ZnTe (zinc telluride) (P63mc), neutral zinc vacancy (site 2 of 2), simulation box of 32 atoms / DFT-PBEsol / computed largest spacing between adjacent energy levels near the Fermi level: 1.267 eV / computed gap between the highest occupied and lowest unoccupied levels: 0.000 eV; vs experimental value: undoped ZnTe (zincblende, F-43m): band gap 2.28 eV (300 K)
B2 N1 P1 (R3m), germanium dopant on a phosphorus site, sublattice concentration 1/7 / DFT-PBEsol / computed largest spacing between adjacent energy levels near the Fermi level: 0.305 eV / computed gap between the highest occupied and lowest unoccupied levels: 0.000 eV
S1 Se1 Te1 Zn3 (P3m1), neutral zinc vacancy (next to 4 Te), simulation box of 36 atoms / DFT-r2SCAN / computed largest spacing between adjacent energy levels near the Fermi level: 0.702 eV / computed gap between the highest occupied and lowest unoccupied levels: 0.000 eV
rock-salt silver chloride, magnesium dopant on a silver site, Mg doping level: 25% / DFT (LDA) / computed largest spacing between adjacent energy levels near the Fermi level: 0.366 eV / computed gap between the highest occupied and lowest unoccupied levels: 0.000 eV; vs experimental value: undoped AgCl (Fm-3m): band gap 3.25 eV
wulfenite (PbMoO4) (I41/a), W substituting for Mo, 1 in 4 / HSEsol / computed largest spacing between adjacent energy levels near the Fermi level: 3.781 eV / computed gap between the highest occupied and lowest unoccupied levels: 3.781 eV
zinc-blende AlP (F-43m), neutral Al vacancy, 54-atom cell / DFT-PBE (remark: doubtful: the moment doesn't fit the electron count, so bands are partly filled on this k-mesh) / computed largest spacing between adjacent energy levels near the Fermi level: 1.158 eV / computed gap between the highest occupied and lowest unoccupied levels: 0.000 eV; vs experimental value: undoped AlP (F-43m): band gap 2.45 eV (300 K, indirect)
C2 Si1 (P3m1), gallium dopant on a carbon site (site 4 of 4), Ga doping level: 2.78% / DFT-r2SCAN / computed largest spacing between adjacent energy levels near the Fermi level: 0.299 eV / computed gap between the highest occupied and lowest unoccupied levels: 0.000 eV
alpha-molybdenum trichloride (C2/m), selenium dopant on a chlorine site (site 1 of 2), sublattice concentration 1/24 / r2SCAN+rVV10 / computed largest spacing between adjacent energy levels near the Fermi level: 0.869 eV / computed gap between the highest occupied and lowest unoccupied levels: 0.869 eV